DFT results

compound	symmetry	case	functional	result	expt.
tetragonal CaMoO4	I41/amd, #141	(1 1 0)-oriented surface, film thickness 5.2 Å	DFT-HSE06	theoretical minimum direct band gap 5.630 eV	bulk CaMoO4 (I41/a): band gap 3.87 eV (powder, optical band gap)
stannite Cu2HgGeS4	I-42m, #121	(1 0 0)-oriented surface, film thickness 13.6 Å	DFT-HSE06	theoretical band gap 0.00 eV	bulk Cu2HgGeS4 (high-temperature orthorhombic, Pmn21): band gap 1.6 eV
orthorhombic ordered Ba0.25Sr0.75O	Cmmm, #65	Pb_Ba, 1-in-4 replacement	MACE-MPA-0 (machine-learned potential)	energy of substitution 2.56 eV	-
orthorhombic TaV4Ga3	Immm, #71	-	HISS	theoretical band gap 0.00 eV	-